Simulation summary

* Lu₃Ba₄HO₇I₂ [I4mm]: HSEsol calculated lowest direct bandgap 4.96 eV, ρ 7.00 g/cm³, formation energy ΔE_cp relative to the most competing phases 40 meV per atom
* Zn₃Na₄S₅ [Pnma]: HSE06 calculated lowest direct bandgap 3.21 eV
* scheelite ScPO₄: HSE06 calculated lowest direct bandgap 6.27 eV
* Na₂SbAsTe₄ [P2/m]: HSE06 calculated lowest direct bandgap 1.32 eV, calculated electronic band gap E_g with SOC included 0.79 eV
* InTl₃O₆ [R3]: HSE06 calculated lowest direct bandgap 0.65 eV, calculated electronic band gap E_g with SOC included 0.61 eV, ρ 9.94 g/cm³, formation energy ΔE_cp relative to the most competing phases 31 meV per atom
* Zn2PtO4 [P2/c]: HSE06 calculated lowest direct bandgap 3.02 eV
* TlDy₁₅O₂₅ [P1]: HSE06 (remark: 4f levels left out) calculated lowest direct bandgap 4.23 eV, calculated electronic band gap E_g with SOC included 4.14 eV
* ScZn₂CsS₄ [P3̄m1]: HSE06 calculated lowest direct bandgap 3.32 eV
* Ba₂GeSiN₄ [Cmc2₁]: HSE06 calculated lowest direct bandgap 3.89 eV
* GaAg₂BO₄ [I4̄]: r2SCANh calculated lowest direct bandgap 2.17 eV, calculated electronic band gap E_g with SOC included 1.75 eV, ρ 6.70 g/cm³, formation energy ΔE_cp relative to the most competing phases 68 meV per atom
* CdAg₂SiS₄ [I4̄2m]: HSE06 calculated lowest direct bandgap 2.25 eV, calculated electronic band gap E_g with SOC included 2.10 eV; vs lab value: CdAg2SiS4 (Pmn21): band gap 2.56 eV (powder, diffuse reflectance)
* ThO₂H₂F₂ [P4₂/mbc]: HSE06 calculated lowest direct bandgap 5.97 eV
* Li2Ga2Ge2Si8Se3 [P-3m1]: HSE06 calculated lowest direct bandgap 0.39 eV
* ZrSn2Se4 [Pbam]: HSE06 calculated lowest direct bandgap 1.06 eV, calculated electronic band gap E_g with SOC included 0.99 eV
* TaCu₃TeS₃ [R3m]: HSE06 calculated lowest direct bandgap 3.12 eV, calculated electronic band gap E_g with SOC included 2.40 eV, ρ 5.38 g/cm³, formation energy ΔE_cp relative to the most competing phases -5 meV per atom
* Hf₂Tm₂O₇ [P1]: HSE06 (remark: 4f levels left out) calculated lowest direct bandgap 6.03 eV
* HfPb₃O₈ [P2/c]: HSE06 calculated lowest direct bandgap 1.83 eV, calculated electronic band gap E_g with SOC included 1.80 eV, ρ 9.75 g/cm³, formation energy ΔE_cp relative to the most competing phases 28 meV per atom
* Be₂ZnS₃ [Cc]: HSE06 calculated lowest direct bandgap 5.10 eV
* Hf3Au4Sn4 [I-42m]: HSE06 calculated lowest direct bandgap 1.28 eV, calculated electronic band gap E_g with SOC included 0.60 eV
* ReCuO₄ [Fd3̄m]: HSE06 calculated lowest direct bandgap 3.07 eV
* TiCs₂GeO₅ [R3]: HSE06 calculated lowest direct bandgap 5.53 eV, calculated electronic band gap E_g with SOC included 5.39 eV
* Sr3TaAs3O [Pnma]: HSE06 calculated lowest direct bandgap 1.89 eV, calculated electronic band gap E_g with SOC included 1.83 eV
* SbS₂ [C2/m]: HSE06 calculated lowest direct bandgap 2.12 eV, calculated electronic band gap E_g with SOC included 1.71 eV
* MgZn2BeO4 [I-42m]: HSE06 calculated lowest direct bandgap 3.98 eV